First-principles data

Within HSE06 hybrid DFT, KLiMoO$_4$ (I$\bar{4}$, #82) (constrained to the KLiCrO$_4$ lattice) is found to have a mean nearest-neighbour distance of 1.909 angstrom and a Mo-site bond length averaged over the 4 nearest neighbours of 1.753 angstrom.

Within DFT-LDA, Hf4MgN2Te (P-6m2) is found to have a near-Fermi-level density of states (DOS, window half-width ≈ 0.2 eV) of 0.478 states/eV per atom.

PdFeOTe (Pmmn) (spins up-up-down-down) was studied in DFT (PBEsol), where its mean nearest-neighbour distance equals 2.328 angstrom.

Within DFT (PBEsol), Ca4NiPd3Zn2 (C2) is found to have a bulk modulus B$_0$ of 70 GPa.

Within PET-MAD-S 1.6 (machine-learned potential), CaRh$_3$Sn$_2$ (P6/mmm, #191) is found to have a formation energy of -0.57 eV per atom.

Within OFR2, LaCoPtSi$_2$ (P4/nmm, #129) (moments aligned ferromagnetically) is found to have a near-Fermi-level density of states (DOS, window half-width ≈ 0.2 eV) of 0.521 states/eV per atom, a spin polarisation near the Fermi level of 13.45 % and a largest atomic spin magnetic moment of 0.544 Bohr magnetons.

Sc2O3 (Pbca) (+3.6% biaxial strain in the (100) plane) was studied in r2SCAN meta-GGA (remark: doubtful: two programs disagree under PBEsol), where its strain energy equals 27.30 meV atom⁻¹.

Within r2SCAN+D4, ordered Bi$_2$S$_{1.5}$Te$_{1.5}$ (Cm, #8) ((0001)-plane biaxial strain: +3%) is found to have a calculated lowest direct band-gap energy E$_{dir}$ of 0.400 eV. Experimentally, unstrained Bi2S1.5Te1.5 (alloy, R-3m) has a band gap of 0.2 eV (ARPES at 10-80 K).

Within DFT (PBEsol), Ag$_6$InSn$_2$ (C2/m, #12) (remark: doubtful) is found to have a unit-cell edge length c of 9.189 angstrom.

BaScO6I (P312) was studied in r2SCAN meta-GGA, where its m$_e$* equals 0.67 m₀.

Cd$_4$ZnHgSe$_6$ (P1, #1) was studied in DFT (PBEsol) (remark: doubtful: the gap is so narrow that the bands may be inverted), where its m$_e$* equals 0.03 m₀.

Within HSE06 hybrid DFT, CrPd$_8$ (I4/mmm, #139) (spin-paired calculation) is found to have a calculated band gap E$_g$ of 0.00 eV.

CoPd$_2$AuIn$_2$ (P$\bar{4}$m2, #115) was studied in DFT (PBEsol), where its magnetization M equals 0.21 μ_B/atom.

Within HSEsol, SrRuO3 (P63mc) (at 15 GPa) is found to have a near-Fermi-level density of states (DOS, window half-width ≈ 0.2 eV) of 0.469 states/eV per atom.

CsGeO6Br (P312) (on the lattice of CsGeO6I) was studied in r2SCAN meta-GGA, where its elastic tensor component C$_{44}$ equals 14.54 GPa, its Poisson's ratio ν$_H$ in the Hill approximation equals 0.250, its v$_L$ (polycrystal) equals 4.600 km s⁻¹, its shear sound speed (polycrystalline) equals 2.655 km s⁻¹ and its Debye temperature Θ$_D$ from the average sound velocity equals 342.5 K.

Sc6TeO4 (C2/m) was studied in HISS, where its near-Fermi-level density of states (DOS, window half-width ≈ 0.4 eV) equals 0.277 states/eV per atom.

Within DFT-LDA, Ir2PtAl3 (P4/mmm) is found to have a V/N of 13.5 Å3/atom.

Within rigid-ion Morse (force field), ZrGeO$_4$ (I4$_1$/a, #88) (-1.5% equibiaxial strain in (001), other strain components zero) is found to have a strain energy of 10.63 meV atom⁻¹ and a direction-averaged in-plane stress σ$_{ip}$ (positive for tension) of -11.19 GPa.

Within DFT-LDA, SrAg2Pt (Cmcm) is found to have a formation energy of -0.34 eV per atom.

Within DFT-LDA, C4H10Se (P21) is found to have a hole conductivity effective mass (directional harmonic mean) of 4.481 m₀.

Within LAK, TiIn$_2$AlO$_6$ (R3, #146) ((0001)-plane biaxial strain: +2%) is found to have a calculated band gap E$_g$ of 0.00 eV.

ordered Ta$_{0.5}$Nb$_{0.5}$B$_2$ (P6/mmm, #191) was studied in PBEsol+DMFT, where its largest screened d-shell local moment in the paramagnetic phase equals 0.095 Bohr magnetons, its highest instantaneous on-site magnetic moment of the d electrons equals 1.679 Bohr magnetons and its quasiparticle mass renormalisation equals 1.040.

Within DFT (PBEsol), Mg$_2$Al (Pnma, #62) is found to have a bulk modulus B$_0$ of 47 GPa.

Within TASK, Se$_2$S (P1, #1) is found to have a m$_e$* of 0.59 m₀.